Simulation summary

Q: What does GGA-PBEsol give for Ge2STe (Pmc21) (remark: doubtful: the gap is so narrow that the bands may be inverted)?
A: The me* is 0.15 m0.

Task: estimate the PET-OMAD-S (machine-learned potential) result for Ti6AlSn (Pmm2).
Answer: atomic volume 16.8 Å^3/atom

Measurements on Cu (Fm-3m) find a = 3.61 Å (fcc, 298 K) and a density of 8.96 g/cm³ (cubic, 298 K).
Task: estimate the r²SCAN result for copper (Fm-3m).
Answer: a-axis length 3.581 angstrom, crystal density 9.195 g/cm³, mean nearest-neighbour distance 2.532 angstrom, shortest Cu–neighbor distance in the first coordination shell 2.532 angstrom and first-shell Cu bond distance (max.) 2.532 angstrom

Q: What does v2-sregTM give for MoCo7 (P-6m2)?
A: The density of states N(E) averaged over approximately EF ± 0.2 eV is 0.820 states/eV per atom, the spin polarization near the Fermi level is -42.73 % and the largest atomic spin magnetic moment is 1.748 Bohr magnetons.

Q: What does MACE-MPA-0 (machine-learned potential) give for CdAlNO (Pmc21)?
A: The Voigt–Reuss–Hill shear modulus is 47.50 GPa, the Hill-averaged Young's modulus is 126.5 GPa, the Poisson's ratio νH in the Hill approximation is 0.331, the longitudinal wave speed cL in a polycrystal is 5.916 km s⁻¹, the aggregate shear-wave velocity VS is 2.972 km s⁻¹ and the elastic Debye temperature θD is 421.2 K.

Task: estimate the EAM (force field) result for Fe4Pt3Pd (C2/m).
Answer: incompressibility 206 GPa

Task: estimate the RPA@r2SCAN result for CaAl2S4 (I4/m).
Answer: E_form -1.69 eV atom⁻¹

Q: What does GGA-PBEsol give for BaCdAsF (P4/nmm)?
A: The calculated band gap is 0.90 eV.

Task: estimate the PET-OMAD-S (machine-learned potential) result for ScAl2N3 (Amm2).
Answer: incompressibility 190 GPa

Measurements on PuOF (P4/nmm) find a = 4.05, c = 5.72 Å (PbFCl type). Measurements on PuOF (fcc, Fm-3m) find a density of 9.76 g/cm³.
Task: estimate the GGA-PBEsol result for PuOF (P4/nmm).
Answer: a-axis length 3.911 angstrom, c-axis length 5.638 angstrom, crystal density 10.74 g/cm³ and mean nearest-neighbour distance 2.376 angstrom

Q: What does BEEF-vdW give for Ta2W3Co4 (P-3m1)?
A: The density of states N(E) averaged over approximately EF ± 0.2 eV is 0.862 states/eV per atom, the spin polarization near the Fermi level is -5.84 % and the largest atomic spin magnetic moment is 1.533 Bohr magnetons.

Q: What does MACE-MPA-0 (machine-learned potential) give for Ni4Au3In3 (P2/m)?
A: The atomic volume is 17.2 Å^3/atom.

Task: estimate the PBEsol+SOC result for Fe2Cu3Ge (P63/mmc).
Answer: net magnetization 0.84 Bohr magnetons per atom

Experimentally, TiCu2Al (Fm-3m) has a volume of 13.66 Å³/atom (diffraction).
Q: What does SOGGA give for Heusler TiCu2Al?
A: The atomic volume is 13.2 Å^3/atom.

Q: What does MACE-MPA-0 (machine-learned potential) give for delta-Pd2Al3 (+2.25% shear strain between [0001] and [11-20])?
A: The strain energy Es is 1.522 meV atom⁻¹ and the shear stress τ is 1.337 GPa.

Q: What does WC give for SrZrP2O8 (P-3m1) (remark: doubtful: it includes the strain energy of another functional's geometry)?
A: The E_form is -2.83 eV atom⁻¹.

Q: What does HLE17 give for Sr2SnF8 (C2/m)?
A: The median optical transition energy is 14.82 eV.

Experimentally, LaCoO3 (perovskite, R-3c) at ambient pressure has a density of 7.3 g/cm³ (from unit-cell volume).
Q: What does GGA-PBEsol give for lanthanum cobaltite (Imma) (at 6 GPa)?
A: The a-axis length is 5.275 angstrom, the cell parameter along the b axis is 7.442 angstrom, the c-axis length is 5.381 angstrom, the crystal density is 7.731 g/cm³, the mean nearest-neighbour distance is 1.990 angstrom and the shortest La–neighbor distance in the first coordination shell is 2.376 angstrom.

Task: estimate the RPA@r2SCAN result for SrSnS3 (Pm-3m).
Answer: E_form -1.05 eV atom⁻¹

Q: What does RPA@r2SCAN give for silicon disulfide (Pa-3)?
A: The energy relative to the I4/mcm phase is 530.6 meV atom⁻¹.

Task: estimate the r²SCAN result for Ir4Zn3Si (I4/mmm).
Answer: density of states N(E) averaged over approximately EF ± 0.2 eV 0.222 states/eV per atom, Voigt–Reuss–Hill shear modulus 110.0 GPa, Hill-averaged Young's modulus 287.8 GPa, c11 411.7 GPa, c12 167.5 GPa and c13 182.8 GPa

Task: estimate the HSE03 result for AgInTeSe (Pc) (P1 order with 50% unlike pairs) (remark: doubtful: it includes the strain energy of another functional's geometry).
Answer: energy per atom referenced to the I212121 atomic arrangement 4.417 meV atom⁻¹

Q: What does r²SCAN give for Ag2MnI6 (Fm-3m)?
A: The crystal density is 5.394 g/cm³, the mean nearest-neighbour distance is 2.930 angstrom, the a-axis length is 10.83 angstrom and the mean distance between the silver site and the 12 closest atoms is 3.830 angstrom.

Task: estimate the r²SCAN result for BaNiS3 (P63/mmc).
Answer: density of states N(E) averaged over approximately EF ± 0.2 eV 0.136 states/eV per atom